Simulation summary

MS-B86bl run on Cu3Au-type Ir3Nb, point defect Co_Ir, 16.7% Co finished: density of states within about 0.4 eV of the Fermi level = 0.481 states/eV per atom
BEEF-vdW run on C2GaMgV4 [P-6m2, hexagonal], point defect Ga_Mg^{×}, 32-atom cell finished: density of states within about 0.4 eV of the Fermi level = 0.616 states/eV per atom
DFT-PBEsol run on CrPt6In [P4/mmm] finished: density of states within about 0.4 eV of the Fermi level = 0.922 states/eV per atom, spin polarisation near the Fermi level = 43.92 %, largest spin moment on one atom = 2.493 μB
DFT (LDA) run on Ba4Sb3 [I-43d, cubic] finished: density of states within about 0.4 eV of the Fermi level = 0.972 states/eV per atom
DFT-HSE06 run on CaGa2PdSi [C2, monoclinic] finished: density of states within about 0.4 eV of the Fermi level = 0.245 states/eV per atom
DFT-PBEsol run on Hf2CoAl3 [P63/mmc] finished: density of states within about 0.4 eV of the Fermi level = 0.868 states/eV per atom, spin polarisation near the Fermi level = 0.41 %, largest spin moment on one atom = 0.591 μB
N12 run on Ta5GaSi2 [Fmmm], Cd substituting for Ga, 1 in 4 finished: density of states within about 0.4 eV of the Fermi level = 0.325 states/eV per atom
rVV10 run on Pt2Se10Sn2Ta [P-3m1, trigonal] finished: density of states within about 0.4 eV of the Fermi level = 0.296 states/eV per atom
MS1 run on Al2AuTi [P4/mmm, tetragonal], point defect Zr_Ti, 25% Zr finished: density of states within about 0.4 eV of the Fermi level = 0.441 states/eV per atom
optB88-vdW run on LaRh6Se8 [R-3, rhombohedral], point defect P_Se (3-fold site), 1 in 16 finished: density of states within about 0.4 eV of the Fermi level = 0.487 states/eV per atom
DFT-r2SCAN run on GeWZr [Pnma, orthorhombic] finished: density of states within about 0.4 eV of the Fermi level = 0.382 states/eV per atom
DFT-PBEsol run on F5PdRb2 [P4/mmm, tetragonal], point defect Br_F (6-fold site), 1 in 20 finished: density of states within about 0.4 eV of the Fermi level = 0.069 states/eV per atom
r2SCAN+SOC run on Ca2IrAgC [P4/mmm], neutral C vacancy, 30-atom cell finished: density of states within about 0.4 eV of the Fermi level = 0.406 states/eV per atom
DFT-PBEsol run on Pd6WZn [P4/mmm, tetragonal], point defect V_W^{×}, 32-atom cell finished: density of states within about 0.4 eV of the Fermi level = 0.695 states/eV per atom
DFT (LDA) run on Pd2Si2Y [I4/mmm, tetragonal], point defect Pt_Pd, 5.56% Pt finished: density of states within about 0.4 eV of the Fermi level = 0.492 states/eV per atom
BEEF-vdW run on ordered Pt3Al0.5Ga0.5 [I-42m, tetragonal] finished: density of states within about 0.4 eV of the Fermi level = 0.536 states/eV per atom
DFT-PBEsol run on Y4CNSe2 [P2/m], S substituting for N, 1 in 4 finished: density of states within about 0.4 eV of the Fermi level = 0.267 states/eV per atom
HSEsol run on Fe3Ge [Pm-3m] finished: density of states within about 0.4 eV of the Fermi level = 0.269 states/eV per atom, spin polarisation near the Fermi level = -3.74 %, largest spin moment on one atom = 2.857 μB; vs experiment: ordered moment = 2.2 μB (for Fe, magnetization and Mossbauer spectroscopy)
DFT-r2SCAN run on Hf3In4 [P4/mbm, tetragonal], point defect Sc_Hf (10-fold site), 1 in 12 finished: density of states within about 0.4 eV of the Fermi level = 0.605 states/eV per atom
DFT (LDA) run on Sr6PdZn [P-31c], Ag substituting for Pd, 1 in 4 finished: density of states within about 0.4 eV of the Fermi level = 0.976 states/eV per atom
r2SCAN+SOC run on Al2CuPt2Ru [P-4m2, tetragonal], point defect Al_i^{×}, 24-atom cell finished: density of states within about 0.4 eV of the Fermi level = 0.595 states/eV per atom
DFT-HSE06 run on GePdTi [P-62m, hexagonal], point defect Fe_Pd, 1 in 9 finished: density of states within about 0.4 eV of the Fermi level = 0.361 states/eV per atom, spin polarisation near the Fermi level = -7.85 %, net spin moment of the cell = 1.9 μB, largest spin moment on one atom = 2.966 μB
optB86b-vdW run on CrMn2Si [P4/mmm, tetragonal] finished: density of states within about 0.4 eV of the Fermi level = 0.784 states/eV per atom
r2SCAN+D3(BJ) run on MoS4Ta [P-6m2, hexagonal], point defect Cl_S (next to 3 Mo), 1 in 16 finished: density of states within about 0.4 eV of the Fermi level = 0.414 states/eV per atom
SCAN+rVV10 run on Al4IrNiPt2 [Fmm2, orthorhombic] finished: density of states within about 0.4 eV of the Fermi level = 0.322 states/eV per atom
DFT-HSE06 run on AsLa4Te7 [P-4m2, tetragonal], point defect Te_i^{×}, 24-atom cell (remark: doubtful) finished: density of states within about 0.4 eV of the Fermi level = 0.227 states/eV per atom
optB88-vdW run on MoSe3TaTe [Pmm2, orthorhombic] (remark: doubtful: the cell's symmetry or starting geometry may have kept it from a lower structure) finished: density of states within about 0.4 eV of the Fermi level = 0.640 states/eV per atom
rVV10 run on HfPt4Se10 [P-3m1, trigonal], point defect Hf_Pt^{×} (site 1 of 2), 45-atom cell finished: density of states within about 0.4 eV of the Fermi level = 0.265 states/eV per atom
r2SCAN+SOC run on AsBiSc4Se2 [P2/m, monoclinic], point defect P_Se (site 2 of 2), 1 in 8 finished: density of states within about 0.4 eV of the Fermi level = 0.423 states/eV per atom
DFT-PBEsol run on Al5Co2 [P63/mmc, hexagonal], point defect Re_Co (12-fold site), 1 in 8 finished: density of states within about 0.4 eV of the Fermi level = 0.389 states/eV per atom
vdW-DF-cx run on Ir2Ga9 [Pc], Si substituting for Ga (site 4 of 9), 1 in 36 finished: density of states within about 0.4 eV of the Fermi level = 0.229 states/eV per atom
HSEsol run on Nb3WS8 [Cm], Sc substituting for Nb (site 3 of 3), 1 in 12 finished: density of states within about 0.4 eV of the Fermi level = 0.372 states/eV per atom